Calculated properties

PBEsol predicts that RbNiF3 (space group Pm-3m) (on the lattice of KNiF3) has a net magnetic moment μ of 0.00 Bohr magnetons per atom. Experimentally, RbNiF3 (P63/mmc) has a net moment of 0.151 μB/atom (at 4.2 K, from the saturation magnetisation, on a single crystal). PBEsol+SOC predicts that Ni2In-type NiMnSi has a net magnetic moment μ of 0.78 Bohr magnetons per atom. Experimentally, NiMnSi (orthorhombic Co2P type, Pnma) has a saturation moment per atom of 0.837 μB (powder, Faraday method). MS1 gives Ni₄MnY₂As₃ (space group P4̄m2, #115) (on the lattice of Y2MnNi4P3) a net magnetic moment μ of 0.36 Bohr magnetons per atom. HSE06 predicts that ordered Rb₀.₅K₀.₅CuF₃ (space group I422, #97) (at 4 GPa) (remark: doubtful) has a net magnetic moment μ of 0.20 Bohr magnetons per atom. r2SCAN predicts that L10 GaMn (+3% uniaxial strain along [110]) (remark: not the ground state) has a net magnetic moment μ of 0.00 Bohr magnetons per atom. WC gives ilmenite-type TiNiO₃ (remark: not the ground state) a net magnetic moment μ of 0.40 Bohr magnetons per atom. Experiment gives TiNiO3 (R-3) a saturation moment per atom of 0.446 μB (in a saturating field, 1.5 K, pulsed-field magnetisation). PBEsol predicts that Zn₁₂MoCr₂ (space group I4/m, #87) has a net magnetic moment μ of 0.49 Bohr magnetons per atom. r2SCAN predicts that Al₃MnNi₂Y₃ (space group P6̄2m, #189) has a net magnetic moment μ of 0.40 Bohr magnetons per atom. LDA gives Co4Ni3Ga (space group I4/mmm) a net magnetic moment μ of 0.86 Bohr magnetons per atom. PBEsol gives Na2MgCuF6 (space group R3) a net magnetic moment μ of 0.10 Bohr magnetons per atom. LDA+SOC gives B19 TiAu (space group Pmma) a net magnetic moment μ of 0.21 Bohr magnetons per atom. LDA predicts that zincblende MnTe (+0.75% biaxial strain in the (111) plane) has a net magnetic moment μ of 2.26 Bohr magnetons per atom. HSE06 gives Fe₂MgSr₃O₉ (space group P3̄m1, #164) (-4.5% biaxial strain in the (0001) plane) a net magnetic moment μ of 0.00 Bohr magnetons per atom. SCAN+rVV10 predicts that isoferroplatinum (Pt₃Fe) (+0.8% biaxial strain in the (001) plane) (remark: not the ground state) has a net magnetic moment μ of 1.13 Bohr magnetons per atom. Experiment gives unstrained Fe0.25Pt0.75 (alloy, Fm-3m) a saturation moment per atom of 0.94 μB (4.2 K, magnetization). r2SCAN predicts that Mo₂MnMgO₈ (space group P2, #3) (+0.5% biaxial strain in the (010) plane) has a net magnetic moment μ of 0.42 Bohr magnetons per atom. LDA gives ZnMnAsO (space group P4/nmm) (spins 90° spiral) a net magnetic moment μ of 0.00 Bohr magnetons per atom.